Simulation summary

Hg6(PF6)Te4F3 (#1) by r2SCAN → mean atomic volume 28.9 Å3/atom
ScHfTi2N4 (P3m1) by r2SCAN → mean atomic volume 10.5 Å3/atom
Rb2Zr2O5 (rubidium zirconium oxide) (#12) by r2SCAN → mean atomic volume 19.4 Å3/atom
KLi2Pd2 (P4/nmm) by r2SCAN → mean atomic volume 23.2 Å3/atom
AgCuI2 (silver copper iodide) (#122) by r2SCAN+D4 → mean atomic volume 30.6 Å3/atom
PbHg2SeS2 (#1) by HSE06+D3 → mean atomic volume 25.1 Å3/atom
Bi2SbSe3 (#164) by r2SCAN+rVV10 → mean atomic volume 29.6 Å3/atom
Nb2O5 (niobium oxide) (#5) by r2SCAN → mean atomic volume 14.2 Å3/atom [measured: Nb2O5 (C2/c): volume = 11.91 Å³/atom (diffraction)]
RbAgSe (rubidium silver selenide) (#63) by r2SCAN → mean atomic volume 32.5 Å3/atom
Cu2WSe4 (I-42m) by r2SCAN → mean atomic volume 24.8 Å3/atom
Ra2BiF7 (radium bismuth fluoride) (#8) by r2SCAN → mean atomic volume 18.5 Å3/atom
KAg3O2 (potassium silver oxide) (#227) by r2SCAN → mean atomic volume 16.8 Å3/atom
RbAgCd4As2 (rubidium silver cadmium arsenide) (#166) by r2SCAN → mean atomic volume 27.2 Å3/atom
Ti2Nb3Tc intermetallic (#123) by r2SCAN → mean atomic volume 16.8 Å3/atom
KNaC6Cl (#160), spin polarization neglected by r2SCAN+rVV10 → mean atomic volume 14.5 Å3/atom
SrPb(CO3)2 (R3m) by r2SCAN → mean atomic volume 13.0 Å3/atom
Ga3SbTe2 (#156) by r2SCAN+rVV10 → mean atomic volume 29.8 Å3/atom
Tl3TaS4 (thallium tantalum sulfide) (#217) by r2SCAN → mean atomic volume 29.1 Å3/atom [measured: volume = 28.20 Å³/atom (diffraction)]
TcRh2 intermetallic (#166) by r2SCAN → mean atomic volume 13.8 Å3/atom
CaAuIn intermetallic (#216) by PBE → mean atomic volume 27.4 Å3/atom [measured: CaAuIn (Pnma): volume = 23.72 Å³/atom (diffraction)]
cubic NiP2 (Pa-3) by r2SCAN+rVV10 → mean atomic volume 13.3 Å3/atom [measured: NiP2 (C2/c): volume = 14.50 Å³/atom (diffraction)]
Ba2ZnP2 (barium zinc phosphide) (#72) by r2SCAN+rVV10 → mean atomic volume 28.2 Å3/atom
B33 HfNi by r2SCAN → mean atomic volume 16.0 Å3/atom
Ba2SbI (#141) by r2SCAN+rVV10 → mean atomic volume 44.5 Å3/atom
RbFeZnAs2 (rubidium iron zinc arsenide) (#119) by r2SCAN → mean atomic volume 23.8 Å3/atom
Ca3AsN (#194) by r2SCAN+rVV10 → mean atomic volume 21.7 Å3/atom [measured: Ca3AsN (Pnma): volume = 21.54 Å³/atom (diffraction)]
Nb6C7 (P-3m1) by r2SCAN+rVV10 → mean atomic volume 11.3 Å3/atom
chalcopyrite CuAlTe2 by r2SCAN+rVV10 → mean atomic volume 27.0 Å3/atom
Be4IBrF6 (#8) by r2SCAN → mean atomic volume 18.2 Å3/atom
La6YTh intermetallic (#225) by PBEsol → mean atomic volume 33.1 Å3/atom
YP3 (yttrium phosphide) (#166) by r2SCAN+rVV10 → mean atomic volume 21.6 Å3/atom
ZrGa2 intermetallic (#74) by r2SCAN → mean atomic volume 17.4 Å3/atom [measured: ZrGa2 (Cmmm): volume = 17.69 Å³/atom (diffraction)]